Calculated properties

r2SCAN predicts that Mg2B2O [#166] has a mean atomic volume of 9.6 Å³/atom. r2SCAN gives Hg [#71] a mean atomic volume of 26.6 Å³/atom. Measurements on Hg (P21/c) find a volume of 45.13 Å³/atom (diffraction). r2SCAN+U gives Cu3In2GaO6 [#193] a mean atomic volume of 12.7 Å³/atom. r2SCAN gives BaCuZn12 [#226] a mean atomic volume of 16.0 Å³/atom. r2SCAN+U gives Fe(IO3)3 [#173] a mean atomic volume of 15.1 Å³/atom. HSE06 gives BaAuTiTaO6 [#216] a mean atomic volume of 12.5 Å³/atom. r2SCAN+rVV10 gives PaOs3B [#187] a mean atomic volume of 15.0 Å³/atom. r2SCAN gives V2CrGa [#216] a mean atomic volume of 14.0 Å³/atom. r2SCAN+rVV10 gives Sn4O3F2 [#146] a mean atomic volume of 17.6 Å³/atom. HSE06+D3 gives In2GaSiS3 [#164] a mean atomic volume of 23.2 Å³/atom. r2SCAN+rVV10 predicts that In3Ga4AlSe12S8 [#1] has a mean atomic volume of 24.6 Å³/atom. PBEsol gives Sc3AlO [#221] a mean atomic volume of 16.3 Å³/atom. r2SCAN gives ordered Hf0.25Zr0.75N [#221] a mean atomic volume of 11.9 Å³/atom. r2SCAN gives InS [#58] a mean atomic volume of 24.9 Å³/atom. Experimentally, it has a volume of 23.29 Å³/atom (diffraction). r2SCAN predicts that TlBaAl3O6 [#215] has a mean atomic volume of 19.8 Å³/atom. r2SCAN+U predicts that W4SiO12 [#15] has a mean atomic volume of 17.4 Å³/atom.